[PBEsol] CoMn3MoN5 (P63mc), compare: mixture: volume in PBEsol = 8.66 Å³ per atom, formation energy in PBEsol = -0.307 eV per atom, largest moment on an atom in PBEsol = 2.63 μB
[PBEsol] chalcopyrite AuInTe2, compare: mixture: volume in PBEsol = 32.62 Å³ per atom, formation energy in PBEsol = -0.170 eV per atom
[PBEsol] orthorhombic BaFeO4 (Pnma), compare: mixture: volume in PBEsol = 14.75 Å³ per atom, formation energy in PBEsol = -1.816 eV per atom, largest moment on an atom in PBEsol = 1.15 μB; vs measured: volume 15.08 Å³/atom (diffraction)
[PBEsol] cubic HfFeSb (F-43m), compare: mixture: volume in PBEsol = 18.41 Å³ per atom, formation energy in PBEsol = -0.413 eV per atom, largest moment on an atom in PBEsol = 0.96 μB
[PBEsol] orthorhombic TlScO3 (Ibca), compare: mixture: volume in PBEsol = 13.31 Å³ per atom, formation energy in PBEsol = -2.122 eV per atom
[PBEsol] cubic Tb6Mg23 (Fm-3m), compare: mixture (remark: 4f levels left out): volume in PBEsol = 24.33 Å³ per atom, formation energy in PBEsol = -0.039 eV per atom
[PBEsol] K2Hf4Zr2C3O6 (C2/m), compare: mixture: volume in PBEsol = 14.19 Å³ per atom, formation energy in PBEsol = -2.203 eV per atom
[PBEsol] monoclinic TmTi31C32 (C2/m), compare: mixture (remark: 4f levels left out): volume in PBEsol = 10.02 Å³ per atom, formation energy in PBEsol = -0.869 eV per atom
[PBEsol] tetragonal Ba2La5As4S3 (I4/mmm), compare: mixture: volume in PBEsol = 28.75 Å³ per atom, formation energy in PBEsol = -1.794 eV per atom
[PBEsol] orthorhombic Hf5Ti2N8 (Immm), compare: mixture: volume in PBEsol = 11.38 Å³ per atom, formation energy in PBEsol = -1.817 eV per atom